First-principles data

We ran MACE-MPA-0 (machine-learned potential) on Ca₃O₇Ti₂ (I4/mmm, no. 139) and found that its atomic volume is 12.3 A^3/atom. When Ba₂LiO₄Sc (P4/mmm, no. 123) is calculated with DFT-LDA, the lowest optical phonon frequency at Γ (imaginary shown as negative) is 73.36 cm^-1, the mean clamped-ion dielectric constant is 4.377, the long-wavelength refractive index n∞ averaged over polarisation directions is 2.092 and the optical anisotropy Δn (ne − no) is -0.111. When D03 triiron aluminide is calculated with DFT-LDA, the density of states within about 0.2 eV of the Fermi energy is 1.018 states/eV per atom, the Fermi velocity averaged over the Fermi surface is 2.166 10⁵ m/s, the degree of spin polarisation around EF is -34.63 % and the max. atomic spin moment ms is 2.345 Bohr magnetons. In the lab, it shows an ordered moment of 1.46 μB (for Fe, Fe II site, average). We ran r²SCAN on GaHfNi₆ (P4/mmm, no. 123) and found that its bulk resistivity at room temperature is 18.3 micro-ohm cm. When Mo₂Se₂Te₄W (P3m1, no. 156) (+2% biaxial strain parallel to (0001), zero out-of-plane strain) is calculated with SCAN+rVV10, the ⟨σ∥⟩ (tension positive) is 3.264 GPa. When HfTaC2 (R-3m) is calculated with r²SCAN, the bulk resistivity at room temperature is 16.7 micro-ohm cm. We ran HSE06+D3 on LiAgTeBr6 (R3) and found that its atomic volume is 29.6 A^3/atom. When B₄Ni (R3̄m, no. 166) (biaxial ε∥ = -2%, (0001) plane) is calculated with MACE-MPA-0 (machine-learned potential), the energy difference ΔE with respect to the unstrained lattice is 6.715 meV atom⁻¹ and the ⟨σ∥⟩ (tension positive) is -7.334 GPa. When AgGaHf (P6̄m2, no. 187) is calculated with GGA-PBEsol, the bulk resistivity × MFP, directional mean is 12.83 10⁻¹⁶ Ω m², the (ρλ)_ab is 18.07 10⁻¹⁶ Ω m², the ρλ along the c-axis is 8.123 10⁻¹⁶ Ω m², the Poisson's ratio (Voigt–Reuss–Hill average) is 0.287, the aggregate compressional wave velocity VP is 4.398 km/s and the aggregate shear-wave velocity VS is 2.405 km/s. When BeCd₄MgS₂Se₄ (Cm, no. 8) is calculated with PET-OMat-S (machine-learned potential), the bulk modulus B0 is 50 GPa. When GeSi₄Sn (P3m1, no. 156) is calculated with r²SCAN, the lattice constant a is 4.004 Å, the c-axis lattice parameter is 9.855 Å, the theoretical density is 3.686 g/cm^3 and the nearest-neighbor distance averaged over all atoms is 2.412 Å. We ran DFT-LDA on Ag₂LaNi₃ (Cmmm, no. 65) and found that its density of states within about 0.2 eV of the Fermi energy is 0.636 states/eV per atom. When Ga₂PSb (Pmc2₁, no. 26) is calculated with SCAN, the theoretical bandgap energy is 0.37 eV. We ran SOGGA on Ag₄BaCaS₄ (C2/m, no. 12) (remark: doubtful) and found that its mean clamped-ion dielectric constant is 8.091 and its long-wavelength refractive index n∞ averaged over polarisation directions is 2.844. We ran GGA-PBEsol on InAlP2 (P-4m2) (+3% biaxial strain in the (100) plane, other dimensions held) (remark: without LO-TO splitting) and found that its top zone-centre optical mode is 400 cm^-1. When Al2TeSe4 (I4/m) is calculated with GGA-PBEsol (remark: without LO-TO splitting), the top zone-centre optical mode is 403 cm^-1. We ran r²SCAN on Al₃Cu₂Y (P6/mmm, no. 191) and found that its atomic volume is 16.4 A^3/atom. We ran r²SCAN on AlIn₄N₄P (Imm2, no. 44) and found that its atomic volume is 16.2 A^3/atom. We ran GFN1-xTB (tight binding) on AsB₃N₂ (R32, no. 155) (remark: doubtful: it relaxed to a cell whose proportions differ from the given one's by over 8%) and found that its bulk modulus B0 is 75 GPa. We ran GGA-PBEsol on Al₂InP₃ (P6₃22, no. 182) (biaxial ε∥ = -1.2%, (101̄0) plane) and found that its lowest optical phonon frequency at Γ (imaginary shown as negative) is 49.78 cm^-1. We ran GGA-PBEsol on Cd₅HgS₃Se₃ (P3m1, no. 156) (remark: doubtful: the gap is so narrow that the bands may be inverted) and found that its direction-averaged hole mass mh (harmonic mean) is 0.124 m0. We ran GGA-PBEsol on Hf2CrIn (P4/mmm) and found that its density of states within about 0.2 eV of the Fermi energy is 0.722 states/eV per atom, its Fermi velocity averaged over the Fermi surface is 3.258 10⁵ m/s, its shear modulus (VRH average) is 53.00 GPa, its polycrystalline Young's modulus (Hill) is 139.9 GPa, its elastic constant C11 is 213.8 GPa and its elastic constant C12 is 81.65 GPa. We ran r²SCAN+rVV10 on Ba2LaTaO6 (I4/m) and found that its atomic volume is 16.0 A^3/atom. When Cu₂MgS₄Si (I4̄2m, no. 121) (biaxial ε∥ = +1.5%, (001) plane) is calculated with r²SCAN, the ε(0) is 8.4. We ran GGA-PBEsol on P₄Sr (P2₁/c, no. 14) and found that its atomic volume is 24.7 A^3/atom. We ran LDA+SOC on Ga₅InP₆ (R3, no. 146) and found that its direction-averaged hole mass mh (harmonic mean) is 0.236 m0. When YAuSi (P-62m) is calculated with OFR2, the enthalpy of formation is -0.84 eV/atom. We ran r²SCAN on Al₅NbTi₂ (Pmm2, no. 25) and found that its enthalpy of formation is -0.44 eV/atom. When 2H-CuO₂Sc (P6₃/mmc, no. 194) is calculated with r²SCAN, the lattice constant a is 3.225 Å, the c-axis lattice parameter is 11.39 Å, the theoretical density is 4.547 g/cm^3, the nearest-neighbor distance averaged over all atoms is 1.902 Å and the mean interatomic distance between scandium and its 6 nearest neighbouring atoms is 2.123 Å. In experiments on CuO2Sc (P63/mmc), a = 3.217, c = 11.405 Å (200 K, diffraction). When GaIn₃P₂Sb₂ (Pmm2, no. 25) is calculated with GGA-PBEsol (remark: without LO-TO splitting), the top zone-centre optical mode is 299 cm^-1. We ran HISS on LaIBr2 (Cmc21) and found that its theoretical bandgap energy is 3.97 eV. We ran PET-OMat-S (machine-learned potential) on Al₂Ga₂P₃Sb (C2, no. 5) (3 GPa) and found that its lowest optical phonon frequency at Γ (imaginary shown as negative) is 83.97 cm^-1.